TPSS run on Fe₂NiAl (F4̄3m) finished: magnetic moment = 1.2 μB/atom [expt.: saturation moment per atom 1.115 μB (inverse Heusler, Hg2CuTi type, SQUID magnetometry)]
DFT (LDA) run on Fe₄Co₂SiGe (P4̄m2), 1/1 superlattice finished: density of states within about 0.4 eV of the Fermi level = 0.770 states/eV per atom, spin polarisation near the Fermi level = -11.63 %, largest spin moment on one atom = 2.591 μB